According to r²SCAN, BeCdSe2 (space group Pmc21) (evaluated at temperature T = 300 K) has a third-order force as a percentage of the second-order force for classical thermal displacements of 20, a 4ph percentage of the scattering rate of heat-carrying modes of 11 and a percentage of lattice thermal conductivity from wave-like tunnelling of 1. At the r²SCAN with spin–orbit coupling level, electrons in In2SiF6 (space group Fmmm) shows a maximum S²σ/τ at 300 K of 5.8 ×10¹⁰ W/(m K² s), a maximum S²σ/τ at 600 K of 17 ×10¹⁰ W/(m K² s) and a maximum S²σ/τ at 900 K of 34 ×10¹⁰ W/(m K² s). According to r²SCAN+rVV10, GaLiBr3 (space group P21/m) has a calculated min. direct gap of 3.61 eV. According to r²SCAN+rVV10, SnKAs (space group P63mc) has an atomic volume of 31.0 Å³ per atom. In the lab, it shows a volume of 31.21 Å³/atom (diffraction). At the r²SCAN level, RhSbS (space group P213) (evaluated at temperature T = 300 K) shows a third-order force as a percentage of the second-order force for classical thermal displacements of 13, a 4ph percentage of the scattering rate of heat-carrying modes of 3 and a percentage of lattice thermal conductivity from wave-like tunnelling of 0.00. At the r²SCAN+rVV10 level, Al2ZnTeSe3 (space group P1) (evaluated at temperature T = 600 K) shows a lattice component of thermal conductivity (κl) of 3.9 W/(m K), an isotopically pure lattice thermal conductivity of 4.0 W/(m K), a polycrystalline lattice thermal conductivity (100 nm grain size) of 2.5 W/(m K), a lattice thermal diffusivity of 2.5 mm²/s, a CV per unit volume of 1.59 MJ/(m³ K) and a Cv-weighted anharmonic phonon linewidth as % of frequency of 1.9. According to r²SCAN with spin–orbit coupling, electrons in DyTlTe2 (space group R-3m) (remark: The undoped crystal's own electrons and holes change the coefficient by 10 μV/K or more up to 10¹⁸ per cm³ at 600 K and up to 10¹⁹ at 900 K, and the second set's often at heavier doping and lower temperature too. Those values hang on the gap, and on giving electrons and holes the same relaxation time. r2SCAN usually makes a gap too narrow. In the DFT code and without spin-orbit coupling, HSE06 gives these bands a gap of 0.95 eV) has a maximum S²σ/τ at 300 K of 29 ×10¹⁰ W/(m K² s), a maximum S²σ/τ at 600 K of 55 ×10¹⁰ W/(m K² s) and a maximum S²σ/τ at 900 K of 74 ×10¹⁰ W/(m K² s). At the r²SCAN level, α-Al2SrO4 (remark: signs depend on the cell's orientation) shows a piezoelectric modulus d34 of -1.8 pC/N and a piezoelectric modulus d36 of 3.1 pC/N. According to r²SCAN with spin–orbit coupling, SnPd5Si (space group P4/mmm) (remark: The undoped crystal's own electrons and holes change the coefficient by 10 μV/K or more up to 10²⁰ per cm³ at 300 K, up to 10²¹ at 600 K and up to 10²¹ at 900 K, and the second set's often at heavier doping and lower temperature too. Those values hang on the overlap, and on giving electrons and holes the same relaxation time) has a σaa/τ at zero doping and T = 300 K of 230 ×10¹⁸ per Ω m s, a σaa/τ at zero doping and T = 600 K of 240 ×10¹⁸ per Ω m s, a σaa/τ at zero doping and T = 900 K of 250 ×10¹⁸ per Ω m s, a σc/τ (undoped, 300 K) of 280 ×10¹⁸ per Ω m s, a σc/τ (undoped, 600 K) of 280 ×10¹⁸ per Ω m s and a σc/τ (undoped, 900 K) of 290 ×10¹⁸ per Ω m s. According to r²SCAN, Mg2Al3TiS8 (space group R-3m) (at 600 K) has an ω at 50% κph accumulation of 66 cm-1 and an ω at 90% κph accumulation of 201 cm-1. At the r²SCAN level, RbScO2 (space group P63/mmc) (at 600 K) shows a median mean free path of heat carriers of 7.3 nm, a median phonon group velocity (heat-carrying modes) of 3.5 km s⁻¹ and a τ_median of heat-conducting phonons of 2.9 ps. At the r²SCAN level, Hf2In5 (space group P4/mbm) shows a temperature coefficient of resistivity at 300 K of 0.35 % per K, a ρ(77 K) of 5.8 micro-ohm cm, a resistivity of a 8 nm nanowire along the most favorable of the three axes at 300 K of 22 micro-ohm cm, a current-weighted average electron MFP ⟨ℓ⟩ at 300 K of 7.4 nm, a Drude lifetime τD at T = 300 K of 14 fs and a Wiedemann–Franz electronic thermal conductivity at 300 K of 24 W/(m K). According to r²SCAN+U, PbMnS2O8 (space group P43212) has an avg. on-site spring constant k of Pb of 81 N/m, an avg. on-site spring constant k of Mn of 115 N/m, an avg. on-site spring constant k of S of 1208 N/m and an avg. on-site spring constant k of O of 351 N/m. According to HSE06 with spin–orbit coupling, holes in V4Bi6CaO20 (space group P-1) has a Seebeck coefficient α for a doping density of 1e+18/cm³ at 300 K of 673 μV K⁻¹, a Seebeck coefficient α for a doping density of 1e+19/cm³ at 300 K of 474 μV K⁻¹, a Seebeck coefficient α for a doping density of 1e+20/cm³ at 300 K of 278 μV K⁻¹ and a Seebeck coefficient α for a doping density of 1e+21/cm³ at 300 K of 83 μV K⁻¹. According to r²SCAN, K2HgCl4·H2O (space group Pbam) has an rms atomic displacement of potassium per Cartesian direction at 0 K of 0.068 Å, an rms atomic displacement of mercury per Cartesian direction at 0 K of 0.048 Å, an rms atomic displacement of oxygen per Cartesian direction at 0 K of 0.089 Å, an rms atomic displacement of hydrogen per Cartesian direction at 0 K of 0.152 Å and an rms atomic displacement of chlorine per Cartesian direction at 0 K of 0.067 Å. According to r²SCAN with spin–orbit coupling, holes in PtZnMgO4 (space group Imma) has a Seebeck coefficient α for a doping density of 1e+18/cm³ at 300 K of 581 μV K⁻¹, a Seebeck coefficient α for a doping density of 1e+19/cm³ at 300 K of 384 μV K⁻¹, a Seebeck coefficient α for a doping density of 1e+20/cm³ at 300 K of 195 μV K⁻¹ and a Seebeck coefficient α for a doping density of 1e+21/cm³ at 300 K of 61 μV K⁻¹.